First-principles data

* H6PNO4 (I-42d): DD-RSH-CAM calculated widest band gap in the vicinity of the Fermi level 10.50 eV, calculated gap between the highest occupied and lowest unoccupied levels 10.50 eV; vs experiment: optical gap 6.8 eV (approximate one-photon absorption edge)
* CaZnIn (P31m), Ga substituting for Zn, 1 in 9: PET-OMat-S (machine-learned potential) substitution energy E_sub -0.21 eV
* Mo2TiWSe8 (Pmm2), neutral missing Mo atom (v_Mo) (site 2 of 2), 24-atom cell, from the pure elements: rVV10 defect formation energy 4.19 eV
* V2Mo3 (R-3m), (10-11) surface, 10.8 Å film: PBEsol DOS within ~0.2 eV of EF 0.926 states/eV per atom
* Zn3HgCd3Te7 (Cm), Mn atom occupying a Zn lattice site (Mn_Zn) (site 2 of 3), 1 in 9: r2SCAN net spin magnetization integrated over the cell 5 μ_B, largest local magnetic moment (spin contribution) 4.492 μ_B
* Sr2CuFeO3S (P4/nmm), (100) surface, 9.6 Å film: HSE06 ionization potential 3.66 eV
* SrGaAlSe4 (P4/nbm), (100) surface, 7.7 Å film: LDA (remark: doubtful: it includes the strain energy of another functional's geometry) γ_surf 0.35 J/m2
* TiMo2VS8 (P3m1): r²SCAN+D3(BJ) unit cell dimension a 3.206 Å, unit-cell parameter c 24.37 Å
* SnPt2Ca2 (Immm), (100)-oriented surface, 8.9 Å film: N12 vacuum work function 3.36 eV
* NbVInC (P-3m1): PET-OMAD-S (machine-learned potential) E_f -0.46 eV per atom
* VYGe (P4/nmm), (100)-oriented surface, 5.8 Å film: LDA DOS within ~0.2 eV of EF 1.362 states/eV per atom, largest local magnetic moment (spin contribution) 0.000 μ_B
* Ag3K3As2 (R-3m): r2SCAN elastic tensor component C33 49.74 GPa, elastic tensor component C44 13.23 GPa, Hill-averaged Poisson ratio 0.303, longitudinal wave velocity of the polycrystalline aggregate 3.106 km/s, isotropic aggregate VS 1.651 km/s, θD^el 181.6 K
* BeGeN2 (Pna2_1), (010)-oriented surface, 5.9 Å film: HSE06 calculated smallest valence-to-conduction band gap at the same k-point 3.868 eV; vs experiment: bulk BeGeN2 (Pmc21): band gap 4.9 eV (powder, diffuse reflectance)
* Ni2AuIn2 (P4/mbm), (100) surface, 10.3 Å film: PBEsol DOS within ~0.2 eV of EF 0.571 states/eV per atom
* La2AsTe (R-3m), neutral missing As atom (v_As), 28-atom cell: HSE06 DOS within ~0.4 eV of EF 0.378 states/eV per atom
* ZnMg6CaO8 (P4/mmm): HSE06 calculated widest band gap in the vicinity of the Fermi level 4.509 eV, calculated gap between the highest occupied and lowest unoccupied levels 4.509 eV
* NbTiSc2Ge2 (P-4m2): r2SCAN volume per atom 18.8 Å^3/atom
* In2AgAsS2 (I-4m2), Se atom occupying an As lattice site (Se_As), 1 in 5: HSE06 (remark: doubtful: it includes the strain energy of another functional's geometry) substitution energy E_sub 0.27 eV
* Cu3ZnAu12 (Im-3m): r2SCAN theoretical density 16.71 g cm⁻³, mean NN distance 2.839 Å, unit cell dimension a 8.044 Å, average distance from Cu to its 12 nearest neighbors 2.842 Å, average distance from Zn to its 12 nearest neighbors 2.849 Å
* PtRb2As2 (Cmcm): HSE06 calculated smallest valence-to-conduction band gap at the same k-point 1.334 eV
* AgBaSi (P6_3/mmc): PET-OMAD-S (machine-learned potential) (remark: without LO-TO splitting) highest Γ-point phonon frequency 259 1/cm
* HfZrTaS6, P substituting for S (next to 1 Hf and 2 Zr) in a sheet, 1 in 18: BEEF-vdW vacuum work function 5.56 eV
* Ni3La4Sb8 (P-4m2), neutral missing Sb atom (v_Sb) (site 3 of 4), 30-atom cell: HSE06 DOS within ~0.4 eV of EF 0.476 states/eV per atom
* InSO3H (P-1): r2SCAN volume per atom 12.7 Å^3/atom